First-principles data

We ran r²SCAN+rVV10 on Sr2CuF6 (space group Cmce, orthorhombic) and found that its formation enthalpy is -3.48 eV per atom.
We ran r²SCAN+U+rVV10 on BiMnO3 (space group C2/c) and found that its formation enthalpy is -1.70 eV per atom.
When Ba5Mn6C2P6 (space group Cm, monoclinic) is calculated with r2SCAN meta-GGA, the formation enthalpy is -0.84 eV per atom.
We ran r²SCAN+rVV10 on KNaZnSn (space group Pmmn) and found that its formation enthalpy is -0.19 eV per atom.
When KSrSb (space group Pnma, orthorhombic) is calculated with GGA-PBE, the formation enthalpy is -0.80 eV per atom.
We ran HSE06 hybrid DFT on NaAuF6 (space group R-3) and found that its formation enthalpy is -1.47 eV per atom.
When Cs2Co2O5 (space group Cccm, orthorhombic) is calculated with r²SCAN+rVV10, the formation enthalpy is -1.34 eV per atom.
We ran r²SCAN+rVV10 on Li4EuSb2 (space group R-3m, rhombohedral) and found that its formation enthalpy is -0.89 eV per atom.
We ran r2SCAN meta-GGA on CaNi3B2 (space group P6/mmm, hexagonal) and found that its formation enthalpy is -0.35 eV per atom.
When CuFeO(AsO4) (space group C2/c, monoclinic) is calculated with r2SCAN meta-GGA, the formation enthalpy is -1.25 eV per atom.
We ran r2SCAN meta-GGA on LaPt2B2C (space group I4/mmm, tetragonal) and found that its formation enthalpy is -0.72 eV per atom.
We ran r²SCAN+rVV10 on Rb2GeSe3 (space group C2/m, monoclinic) and found that its formation enthalpy is -1.03 eV per atom.
When Sc2VF9 (space group Cmmm, orthorhombic) is calculated with r²SCAN+U, the formation enthalpy is -3.90 eV per atom.
We ran r2SCAN meta-GGA on ThO (space group Fm-3m) and found that its formation enthalpy is -2.81 eV per atom.
We ran r2SCAN meta-GGA on Ti2Fe2NiSi (space group Ama2, orthorhombic) and found that its formation enthalpy is -0.47 eV per atom.
When SnS2 (P-3m1) is measured, the formation enthalpy is -153.6 kJ/mol (298 K). When SnS2 (space group I-4, tetragonal) is calculated with r2SCAN meta-GGA, the formation enthalpy is -0.39 eV per atom.
In the lab, CaCr2O4 (Pnma) shows a formation enthalpy of -1830 kJ/mol (298 K, thermochemical tables). When CaCr2O4 (space group Fd-3m) is calculated with r²SCAN+rVV10, the formation enthalpy is -2.70 eV per atom.
When Ac4Te5Se (space group P21/m, monoclinic) is calculated with r²SCAN+rVV10, the formation enthalpy is -1.97 eV per atom.
We ran GGA-PBE on Ti2Ta3WOs4 (space group R-3m) and found that its formation enthalpy is -0.46 eV per atom.
In the lab, MnAl2O4 (Fd-3m) shows a formation enthalpy of -501.4 kcal/mol (spinel, 298 K). When galaxite (MnAl2O4) is calculated with r²SCAN+U+rVV10, the formation enthalpy is -3.02 eV per atom.
When Te4Se5 (space group P3m1, trigonal) is calculated with r²SCAN+rVV10, the formation enthalpy is 0.01 eV per atom.
When CrO2F2 (space group Fdd2) is calculated with r²SCAN+rVV10, the formation enthalpy is -2.00 eV per atom.
When CoO(OH) (space group R3m, rhombohedral) is calculated with r²SCAN+U, the formation enthalpy is -1.19 eV per atom.
When Ba3Rh2CuAs3 (space group P-62m, hexagonal) is calculated with r2SCAN meta-GGA, the formation enthalpy is -0.87 eV per atom.